Computed values

r²SCAN gives tetragonal Zr5Nb9C4 [P4mm] an E_form of -0.4 eV per atom.

GGA-PBE predicts that trigonal V5Pd [P-3m1] (spin-paired calculation) has an E_form of 0.0 eV per atom.

r²SCAN predicts that orthorhombic GaAlSi2O6 [Fmm2] has an E_form of -2.7 eV per atom.

HSEsol gives Mg2TeS [I-42d] an E_form of -1.3 eV per atom.

r²SCAN gives WMoO6 [P1] (no spin) an E_form of -2.2 eV per atom.

r2SCAN+U gives monoclinic NiMnVO5 [C2/c] an E_form of -2.0 eV per atom.

HSEsol gives triclinic BaBeSi2Te6 [P1] an E_form of -0.5 eV per atom.

r²SCAN gives KAgAu2S2 [P-3m1] an E_form of -0.5 eV per atom.

r2SCAN+rVV10 predicts that Tb7MnI12 [R-3] has an E_form of -1.3 eV per atom.

r2SCAN+U gives monoclinic Li2MnVO4 [Pc] an E_form of -2.3 eV per atom.

r2SCAN+U gives cubic manganese(II) oxide (MnO) [Pm-3n] an E_form of -1.9 eV per atom. In the lab, MnO (Fm-3m) shows a formation enthalpy of -96 kcal/mol, or -2.08 eV/atom (298 K).

r2SCAN+rVV10 predicts that tetragonal Rb2CuCoBr6 [I4/mmm] has an E_form of -1.1 eV per atom.

r2SCAN+U predicts that monoclinic CrTaF8 [C2/c] has an E_form of -3.2 eV per atom.

r²SCAN gives rhombohedral RbSbS2 [R-3m] an E_form of -0.8 eV per atom.

HSE predicts that tetragonal KAgO [I4/mmm] has an E_form of -0.8 eV per atom.

r²SCAN predicts that orthorhombic GdRhIn2 [Cmcm] has an E_form of -0.7 eV per atom.

r2SCAN+rVV10 predicts that ZrB6O9Te2 [P321] has an E_form of -2.3 eV per atom.

r²SCAN gives orthorhombic NaEuSnBi [Amm2] an E_form of -0.5 eV per atom.

GGA-PBE predicts that Heusler Pd2TiIn has an E_form of -0.6 eV per atom.

r²SCAN predicts that HfCu4Ga3 [P4/mmm] has an E_form of -0.1 eV per atom.

r²SCAN predicts that Co2FeInSe4 [I212121] has an E_form of -0.4 eV per atom.

r²SCAN predicts that tetragonal NaZn2InSe4 [I-42m] has an E_form of -0.9 eV per atom.

r2SCAN+rVV10 gives tetragonal Be3SiB2 [I-42d] an E_form of -0.1 eV per atom.

r²SCAN predicts that Pd3Se2S4 [C2/c] has an E_form of -0.3 eV per atom.

r2SCAN+rVV10 predicts that monoclinic zinc hydroxide (Zn(OH)2) [Cm] has an E_form of -1.3 eV per atom. In experiments on Zn(OH)2 (orthorhombic, P212121), the formation enthalpy is -1.33 eV/atom.

GGA-PBE gives orthorhombic K2CuSb [Cmcm] an E_form of -0.3 eV per atom.

r2SCAN+rVV10 predicts that monoclinic KTlMnCl6 [Pc] has an E_form of -1.5 eV per atom.

r²SCAN predicts that TiFe2 [I4/mmm] has an E_form of -0.1 eV per atom. Measurements on TiFe2 (P63/mmc) find a formation enthalpy of -87.446 kJ/mol (298 K).

r²SCAN predicts that hexagonal GdPtHg [P-62m] has an E_form of -0.9 eV per atom.

r²SCAN gives hexagonal La2Mn2I [P63/mmc] an E_form of -0.5 eV per atom.

HSE06+D3 predicts that BiCuS2 [P21/m] has an E_form of -0.3 eV per atom. In experiments on BiCuS2 (Pnma), the formation enthalpy is -138.2 kJ/mol (298 K, EMF).

r2SCAN+rVV10 predicts that rhombohedral Bi8Te9 [R-3m] has an E_form of -0.2 eV per atom. In experiments on it, the formation enthalpy is -286.9 kJ/mol (powder, 298 K, EMF of concentration cells).